Computed values

PBEsol predicts that CuBiO2 [Immm] has a V/N of 16.3 Å³ per atom.
rVV10 gives SnHfMoS6 [P3m1] a V/N of 21.5 Å³ per atom.
HSE06 predicts that Ga2SSe2 [I41md] (at 2 GPa) has an optical absorption threshold at 10 per micron of 4.085 eV, a reflectance (589 nm) of 17.03 %, a n(589 nm) of 2.406, an extinction coefficient at 589 nm of 0.000, a n(193 nm) of 2.708 and an extinction coefficient at 193 nm of 1.611.
r2SCAN predicts that ZrPd3 [Pm-3m] has a density of 10.64 g/cm3, an average distance from each atom to its closest neighbor of 2.830 Å, an a-axis lattice constant of 4.002 Å and an average Zr-site bond length (12 nearest neighbors) of 2.830 Å.
r2SCAN predicts that Fe5Ni6Al [Immm] has a net spin moment of 1.50 μ_B/atom.
r2SCAN gives calcite-type FeBO3 [R-3c] (-1% uniaxial strain along [0001]) (remark: doubtful) an average electron effective mass of 3.75 mₑ.
r2SCAN gives Hf5Ga3 [P63/mcm] an average DOS within approximately ±0.4 eV of the Fermi level of 0.643 states/eV per atom.
BEEF-vdW predicts that La4N2O3 [C2/m] (remark: doubtful: it includes the strain energy of another functional's geometry) has a formation enthalpy of -2.47 eV per atom.
HSE06 predicts that LiNbO2 [P63/mmc] (+3% uniaxial strain along [1-100]) has a V/N of 9.6 Å³ per atom. When unstrained LiNbO2 (P63/mmc) is measured, the volume is 9.66 Å³/atom (diffraction).
r²SCAN+rVV10 predicts that SiCl4 [I-43m] (at 1.5 GPa) has a V/N of 27.4 Å³ per atom.
r2SCAN gives MnPtAl [P63/mmc] a compression modulus of 155 GPa.
SevenNet-0+D3(BJ) (machine-learned potential) gives CdAl4Se7 [C2/c] a V/N of 25.5 Å³ per atom.